First-principles data

Within r²SCAN+rVV10, trigonal Li2CrCl6 [P-31m, #162] is found to have a formation energy per atom of -1.6 eV per atom.
Within r2SCAN, RuSi2P2 [Cc] is found to have an electronic contribution to the dielectric constant of 16.10, a lowest optical phonon frequency of 139 cm^-1, a highest Γ-point phonon frequency including LO–TO splitting of 534 cm^-1, a maximum refractive index n over all polarization directions of 4.07 and an average Ru BEC of -4.96 e.
orthorhombic YbPdIn2 [Cmcm, #63] was studied in r2SCAN, where its formation energy per atom equals -0.7 eV per atom.
Within r²SCAN+rVV10, tetragonal TeO2 [I4_1/a, #88] is found to have an atomic volume of 16 A^3/atom. As measured, TeO2 (P41212) has a volume of 14.66 Å³/atom (diffraction).